TlCdCsCl$_6$ (No. 149) by PET-MAD-S 1.6 (machine-learned potential) -> softest optical mode frequency at q = 0 (negative if unstable) 47.83 cm^-1
Cd2YSbO6 (R3), on the lattice of Cd2YBiO6 by vdW-DF-cx -> theoretical E$_g$^dir 1.406 eV
Al$_4$GaInP$_2$As$_4$ (No. 8) by PET-OMat-S (machine-learned potential) -> bulk modulus B$_0$ 67 GPa
α-Sn, external pressure of 2 GPa by DFT-PBEsol -> volume per atom 33.3 Å3/atom; vs experiment: Sn (Fd-3m) at ambient pressure: volume 34.19 Å³/atom (diffraction)
Al$_2$Pt$_2$Ir (No. 164) by vdW-DF3-opt1 -> average DOS within approximately ±0.2 eV of the Fermi level 0.246 states/eV per atom
Cd$_5$S$_4$Se (No. 8), [010] axis strained uniaxially by +4.5% by M08-HX -> theoretical E$_g$^dir 3.878 eV
CuCo$_2$Mg$_3$ (No. 65) by hybrid DFT (HSE06) -> softest optical mode frequency at q = 0 (negative if unstable) 93.39 cm^-1
AgSrBa$_2$ (No. 99) by hybrid DFT (HSE06) -> formation energy per atom -0.10 eV/atom
monoclinic K₂RbSc₃S₆ (Cm, #8) by DFT-PBEsol (remark: doubtful) -> electron band mass 0.76 m_e
NbTaAu$_6$S$_8$ (No. 115) by r2SCAN-L -> electron band mass 0.25 m_e
Hf3SeS5 (R3) by optB88-vdW -> bulk modulus B$_0$ 41 GPa
Ga$_4$InAs$_2$N$_2$Sb (No. 8) by DFT-PBEsol -> volume per atom 19.3 Å3/atom